Calculated properties

GeTiO3 (Amm2) / MACE-MPA-0 (machine-learned potential) / V/N: 12.5 Å³/atom
cobalt (Cmcm) / DFT-PBEsol / V/N: 11.0 Å³/atom [experiment: Co (Fm-3m): volume = 11.13 Å³/atom (291 K, diffraction)]
lithium hexafluoroaurate (R-3), biaxially strained by -1.6% in the (0001) plane / DFT-PBEsol / V/N: 12.4 Å³/atom
tetragonal bilayer strontium ruthenate, biaxially strained by -0.75% in the (100) plane / PET-OMat-S (machine-learned potential) / V/N: 13.3 Å³/atom [experiment: unstrained Sr3Ru2O7 (I4/mmm): volume = 12.96 Å³/atom (diffraction)]
SiGe (Pmma) / rSCAN / V/N: 21.4 Å³/atom
Cd3Y2Al3 (P-6m2) / PET-OMat-S (machine-learned potential) / V/N: 25.2 Å³/atom
TaNbCN (P4/mmm), -2.4% biaxial strain in the (100) plane / PET-MAD-S 1.6 (machine-learned potential) / V/N: 10.7 Å³/atom
zirconium germanate (P2_1/c) / rigid-ion Morse (force field) / V/N: 11.0 Å³/atom [experiment: ZrGeO4 (I41/a): volume = 10.41 Å³/atom (diffraction)]